skutterudite iridium triantimonide (-1.6% [111] uniaxial strain) was studied in r²SCAN, where its volume equals 25 Å³ per atom. Experimentally, unstrained IrSb3 (Im-3) has a volume of 24.73 Å³/atom (diffraction).